DFT results

Within r²SCAN+rVV10, AuBiAg2Cl6 (P1) is found to have an average volume per atom of 27 Å³/atom.
Within DFT-r2SCAN, A15 AuZr3 (Pm-3n) is found to have an average volume per atom of 21 Å³/atom. Measurements on AuZr3 (Pm-3n) find a volume of 20.64 Å³/atom (diffraction).